Cs2PbCl2At2 in I4/mmm, -2% uniaxial strain along [110]
functional: PBEsol
low-frequency dielectric constant: 11.2

LiNbO3-type zinc metatitanate, +3% isotropic strain within the (0001) plane
functional: r²SCAN
strain perpendicular to the (0001) plane: -2.503 %

Ti2MoPt in P4/mmm
functional: HISS
atomic volume: 15.4 Å³/atom

Fr3HCl2 in P-3m1
functional: r²SCAN
unit-cell parameter a: 4.912 angstrom
c lattice constant: 12.13 angstrom
mass density: 4.854 g cm⁻³
mean distance to the closest neighbouring atom: 3.451 angstrom
average distance between Cl and its 6 nearest neighbours: 3.556 angstrom

In6NP4As in R3, (0001) biaxial strain, ε_∥ = +2%, ε_⊥ = 0
functional: LDA
energy difference ΔE with respect to the unstrained lattice: 9.992 meV/atom
mean in-plane stress σ_∥ (positive = tensile): 3.274 GPa

wurtzite zinc telluride, under +3.6% shear between [11-20] and [0001]
functional: MACE-MPA-0 (machine-learned potential)
energy difference ΔE with respect to the unstrained lattice: 2.146 meV/atom
shear stress: 0.636 GPa

Mg4STe3 in Amm2
functional: r²SCAN
average electron effective mass: 0.27 mₑ

SrGaPO in P3m1
functional: PBEsol
second-order elastic constant C13: 43.68 GPa
second-order elastic constant C33: 107.8 GPa
second-order elastic constant C44: 37.71 GPa
ν_VRH: 0.272
v_L (polycrystal): 5.371 km s⁻¹
polycrystalline transverse sound velocity: 3.007 km s⁻¹

ferroelectric LiTaO3 in R3c
functional: r²SCAN
lowest ω_opt(Γ) (< 0 if imaginary): 144.8 1/cm
relative permittivity ε_r (electronic contribution, averaged over directions): 4.627
static refractive index n(0) averaged over directions: 2.151
double refraction (n_e − n_o): 0.009
experiment: electronic permittivity = 4.73 (single crystal, at 500 nm, in the basal plane, square of index near 500 nm, not long-wavelength limit), refractive index = 2.175 (single crystal, at 589 nm), size of the birefringence = 0.002 (at 632.8 nm)

barium aluminum tantalate (Ba2AlTaO6) in Fm-3m
functional: PBEsol
VRH shear modulus G: 104.6 GPa
Hill Young's modulus E_H: 261.8 GPa
ν_VRH: 0.252
v_L (polycrystal): 6.404 km s⁻¹
polycrystalline transverse sound velocity: 3.690 km s⁻¹

ScNi4Zn in F-43m
functional: PBEsol
density of states within about 0.2 eV of the Fermi energy: 0.651 states/eV per atom
VRH shear modulus G: 77.78 GPa
Hill Young's modulus E_H: 202.8 GPa
second-order elastic constant C11: 254.8 GPa
second-order elastic constant C12: 130.6 GPa
second-order elastic constant C44: 90.42 GPa

Sb2Sc2Se3STe2 in Cm
functional: HSE06+D3(BJ)
hole eff. mass (directional harmonic avg.): 0.329 mₑ
energy relative to the composition-weighted average of SbScSe2Te and SbScS2Te in their Cm forms: -10.67 meV/atom

rhombohedral antimony, +1% isotropic strain within the (11-20) plane
functional: PBEsol
energy difference ΔE with respect to the unstrained lattice: 1.432 meV/atom
mean in-plane stress σ_∥ (positive = tensile): 0.815 GPa

BaMg2N2 in P-3m1, 9 GPa
functional: MS-B86bl
atomic volume: 14.7 Å³/atom

theta-manganese mononitride, +1.6% isotropic strain within the (001) plane
functional: LDA
calculated E_gap: 0.00 eV

Y2Tl2SSe3 in P3m1
functional: r²SCAN
remark: without LO-TO splitting
highest optical phonon frequency at Γ: 265 1/cm

CdInGaTe2S2 in P1, same cell size and shape as ZnInGaTe2S2
functional: PBE0
calculated minimum direct band gap: 2.517 eV

W2CoCu in Pmm2
functional: r²SCAN+rVV10
formation energy per atom: 0.30 eV atom⁻¹

Lu4S4TeSe in C2/m
functional: r²SCAN
average electron effective mass: 0.37 mₑ

SrCaO2 in P4/nmm, superlattice period 2 + 2
functional: r²SCAN
average lattice thermal conductivity at 300 K: 7.957 W/(m K)
κ_L (⊥ c, 300 K): 8.531 W/(m K)
c-axis κ_lat at 300 K: 6.811 W/(m K)
average lattice thermal conductivity of the isotopically pure crystal at 300 K: 7.994 W/(m K)

Pd3In in Pm-3m, +1.6% uniaxial strain along [110]
functional: mBEEF
density of states within about 0.2 eV of the Fermi energy: 0.776 states/eV per atom
average Fermi velocity: 3.741 10⁵ m/s
energy difference ΔE with respect to the unstrained lattice: 0.576 meV/atom
uniaxial tensile stress (negative in compression): 1.436 GPa

Ge3N2O3 in Cmcm
functional: Hartree-Fock+SOC
remark: doubtful: it relaxed to a cell whose proportions differ from the given one's by over 8%
B_0: 229 GPa

tellurium dioxide (TeO2) in Fdd2, +2% isotropic strain within the (001) plane
functional: PBEsol
atomic volume: 15.8 Å³/atom
experiment: unstrained TeO2 (P41212): volume = 14.70 Å³/atom (diffraction)

CsK4CuO2Se in P4/mmm
functional: mBEEF
average electron effective mass: 0.80 mₑ